Calculated properties

KAg11V4O16 (space group Pbca), on the r2SCAN structure by G0W0@HSE06 => calculated band gap Eg 2.52 eV
rock-salt rubidium fluoride (space group Fm-3m) by MS2 (remark: without LO-TO splitting) => highest optical phonon frequency at Γ 146 cm⁻¹; vs observed: highest zone-centre phonon = 156 cm⁻¹ (far-infrared reflection)
pyrite-type platinum diantimonide (space group Pa-3) by r2SCANh => effective isotropic shear modulus μ 76.4 GPa, orientation-averaged Young's modulus 190 GPa, orientation-averaged Poisson's ratio 0.244, elastic stiffness constant C11 261 GPa, elastic stiffness constant C12 54.6 GPa, elastic stiffness constant C13 54.6 GPa; vs observed: C11 = 260 GPa (pyrite, single crystal, 298 K, ultrasonic pulse-echo), C12 = 68 GPa (pyrite, single crystal, 298 K, ultrasonic pulse-echo)
beta-silver(I) molybdate by rev-vdW-DF2 => volume 14.5 Å³/atom; vs observed: volume = 14.45 Å³/atom (298 K, diffraction)
half-Heusler HfCoSb by r2SCAN+rVV10 => calculated band gap Eg 1.30 eV
K3Cu3Th2S7 (space group Cmcm), with r2SCAN cell and atomic positions by CAM-B3LYP => calculated smallest direct gap 5.15 eV; vs observed: optical gap = 2.49 eV (at an unstated temperature, by optical spectroscopy)
KIn(TeO3)2 (space group Pnma) by r2SCAN+rVV10 => crystal cohesive energy 4.11 eV/atom
Pb2(VO)3(SeO3)5 (space group Pnma) by B3LYP => m_spin(V) 0.70 μ_B
thorium oxytelluride (space group P4/nmm) by HSE06 hybrid DFT (remark: it relaxed far from the starting structure) => enthalpy of formation -2.81 eV/atom
Pb3Bi(PO4)3 (space group Cc) by B3LYP => length of lattice vector a 10.628 angstrom, unit cell dimension b 15.005 angstrom, c lattice constant 9.186 angstrom, beta 125.29 deg
strontianite (strontium carbonate) by PBE0 => length of lattice vector a 6.077 angstrom, unit cell dimension b 5.110 angstrom, c lattice constant 8.431 angstrom; vs observed: a = 6.023 Å (powder X-ray diffraction, on the paper's own axes)
Cs2CdSn3Se8 (space group P2_12_12_1) by vdW-DF3-opt2 => enthalpy of formation -0.64 eV/atom